Computed values

We ran DFT-HSE06 on CsRbNi$_{2}$Cl$_{6}$ (P-6m2) and found that its calculated band gap is 4.20 eV.

When Cs2TaCl6 (Fm-3m) is calculated with DFT-r2SCAN, the calculated band gap is 0.00 eV.

When MgBC (11-20) (P-6m2) (t$_{film}$ = 7.1 Å) is calculated with PW91, the calculated band gap is 0.00 eV.

We ran revTPSS on a (001) film of HfZrO$_{4}$ (~7 Å thick ({100} of the parent tetragonal lattice), outermost O replaced by Se) and found that its calculated band gap is 0.00 eV.

When Ba3SiO5 (I4/mcm) is calculated with SCAN, the calculated band gap is 3.92 eV.

We ran DFT-PBE on trigonal Te (P3121) and found that its calculated band gap is 0.16 eV. Experimentally, it has a band gap of 0.33 eV.

We ran DFT-HSE06 on a sheet of ZnAl$_{2}$P$_{2}$I$_{2}$ (Fmm2) (1L nanosheet) (remark: doubtful: the k-points may have missed a band edge, or a crossing of bands) and found that its calculated band gap is 2.33 eV.

When a (001) film of TiSi$_{2}$ (~11 Å thick) is calculated with DFT (LDA), the calculated band gap is 0.00 eV.

When B2 KCl (110) (Pm-3m) (t$_{film}$ = 8.1 Å) is calculated with PBE+D4, the calculated band gap is 4.14 eV. Measurements on bulk KCl (NaCl type, Fm-3m) find a band gap of 8.5 eV.

When Ni$_{3}$Zn$_{2}$Al (P4/mmm) is calculated with DFT-PBE, the calculated band gap is 0.00 eV.

When MoP$_{2}$ (010) (Cmc2$_{1}$) (t$_{film}$ = 11.2 Å) is calculated with DFT-PBE, the calculated band gap is 0.00 eV. Experiment gives bulk MoP2 (orthorhombic Cmc21) a band gap of 0 eV (metallic, no gap).

When VN (110) (F-43m) (t$_{film}$ = 7.7 Å) is calculated with DFT-PBE, the calculated band gap is 0.00 eV. When bulk VN (NaCl type, Fm-3m) is measured, the band gap is 0 eV (a metal, no gap).